Computed values

## GaSBr [Pmmn]
PBE+D3(BJ) results
volume: 22.9 Å³ per atom

## tetragonal ZrO2 [P4_2/nmc, No. 137]
PBE results
remark: doubtful
volume: 11.5 Å³ per atom
expt.: volume = 11.13 Å³/atom (diffraction)

## hexagonal TaWN2(11-20) slab [P-6m2, No. 187], 5.8 Å slab
rev-vdW-DF2 results
density of states within about 0.2 eV of the Fermi level: 0.536 states/eV per atom

## monoclinic Ni3Al4(001) slab [C2/m, No. 12], 9.1 Å slab
PBE results
surface energy: 1.40 J/m²